At the HSE06 hybrid DFT level, Cu3Sb (space group P63/mmc) shows a computed band-gap energy of 0.00 eV.

According to r2SCAN+rVV10, triclinic C₁₀H₁₀ClN₃O₂S (space group P1̄) has a computed band-gap energy of 1.98 eV.

According to HSE06 hybrid DFT, trigonal CsKSnF₆ (space group P312) has a computed band-gap energy of 7.83 eV.

At the r2SCAN+U level, trigonal RbCrMo₂O₈ (space group P3̄m1) shows a computed band-gap energy of 2.97 eV.

At the HSE06 hybrid DFT level, tetragonal La₃Cr₂N₆ (space group I4/mmm) shows a computed band-gap energy of 0.00 eV.

At the HSE06 hybrid DFT level, tetragonal BaPt₂GeSi (space group P4/nmm) shows a computed band-gap energy of 0.00 eV.

According to HSE06 hybrid DFT, trigonal LiPbYCl₆ (space group P3̄1c) has a computed band-gap energy of 4.95 eV.

According to HSE06 hybrid DFT, cubic Er₃Au₃Sb₄ (space group I4̄3d) (remark: 4f levels left out) has a computed band-gap energy of 0.97 eV.

According to HSE06 hybrid DFT, Rb4PaU3S12 (space group Im-3m) has a computed band-gap energy of 1.64 eV.

At the HSE06 hybrid DFT level, monoclinic NH₄Y(C₂O₄)(SO₄)·H₂O (space group P2₁/c) shows a computed band-gap energy of 5.23 eV.

At the HSE06 hybrid DFT level, monoclinic BaPd₂Se₄ (space group P2₁/m) shows a computed band-gap energy of 1.12 eV.

According to HSE06 hybrid DFT, K4VS4 (space group P42/nmc) has a computed band-gap energy of 2.03 eV.

According to r2SCAN meta-GGA, orthorhombic Cu₄Au₄Zn₃ (space group Immm) has a computed band-gap energy of 0.00 eV.

According to r2SCAN+rVV10, monoclinic Rb₂SrThS₄ (space group P2/m) has a computed band-gap energy of 2.67 eV.

According to HSE06 hybrid DFT, cubic lanthanum manganite (LaMnO₃) (space group Pm3̄m) has a computed band-gap energy of 0.00 eV. In experiments on LaMnO3 (orthorhombic perovskite, Pnma), the band gap is 1.3 eV.

According to HSE06 hybrid DFT, Li8Bi2PdO10 (space group C2/m) has a computed band-gap energy of 2.57 eV.